According to PET-MAD-S 1.6 (machine-learned potential), tetragonal Pb2SnSiSb4 (#82) has a volume of 28.0 Å³/atom.

At the r2SCAN meta-GGA level, Sr2HfNiO6 (P4/mmm) (-2.25% biaxial strain in the (110) plane) shows a strain normal to the (110) plane of 1.641 %.

According to DFT (PBEsol), Ti2Co4CuRh (P4/mmm) has a density of states within about 0.4 eV of the Fermi level of 1.035 states/eV per atom, a spin polarisation near the Fermi level of -19.95 % and a largest spin moment on one atom of 0.650 μB.

According to r2SCAN meta-GGA, monoclinic Li4Ba2SrCaP4 (#12) (-0.75% uniaxial strain along [100]) (remark: doubtful) has a mean electron effective mass of 0.50 m_e.

According to r²SCAN+D4, orthorhombic Mg2Zn3SeSTe3 (#20) has a hole mass (harmonic mean over directions) of 0.375 m_e.

According to MACE-MPA-0 (machine-learned potential), rhombohedral TmInTe2 (thulium indium telluride) (#166) has a volume of 33.9 Å³/atom.

According to HSE06 hybrid DFT, InAl4As4Sb (R3m) (-1% biaxial strain in the (0001) plane) has a strain normal to the (0001) plane of 0.520 %.

According to DFT (PBEsol), Fe3Pd3Mn2 (Pmmm) (remark: not the ground state) has a net magnetic moment of 2.06 μB/atom.

According to PET-OMat-S (machine-learned potential), tetragonal intermetallic Zr4CrMn3 (#123) has a lowest optical phonon at the zone centre (negative if imaginary) of 47.94 cm⁻¹.

At the DFT (PBEsol) level, Zr3Co2NiSi3 (P3m1) shows a density of states within about 0.2 eV of the Fermi level of 0.406 states/eV per atom.

At the r²SCAN+rVV10 level, rhombohedral BiGaAs2 (bismuth gallium arsenide) (#160) shows a formation energy of 0.02 eV/atom.

At the DFT (PBEsol) level, Li2CdSiSe4 (I-42m) shows an elastic constant C13 of 28.88 GPa, an elastic constant C33 of 44.24 GPa, an elastic constant C44 of 15.27 GPa, a Poisson's ratio (Hill average) of 0.330, a longitudinal speed of sound in a polycrystal of 3.714 km/s and a transverse speed of sound in a polycrystal of 1.872 km/s.

At the MACE-MPA-0 (machine-learned potential) level, Be6CdHgTe8 (F-43m) shows a longitudinal speed of sound in a polycrystal of 4.292 km/s, a transverse speed of sound in a polycrystal of 2.353 km/s and an elastic Debye temperature of 263.6 K.

According to PET-MAD-S 1.6 (machine-learned potential), Sr3Bi2 (R-3) has a lowest optical phonon at the zone centre (negative if imaginary) of 50.20 cm⁻¹.

According to r²SCAN0, triclinic C20H20S2 (#2) (at 0.5 GPa) has a calculated smallest direct gap of 4.233 eV.

At the SevenNet-0 (machine-learned potential) level, L12 FePt3 (Pm-3m) (-1.6% biaxial strain in the (001) plane) (remark: not the ground state) shows a volume of 14.5 Å³/atom. Experimentally, unstrained FePt3 (Pm-3m) has a volume of 14.42 Å³/atom (diffraction).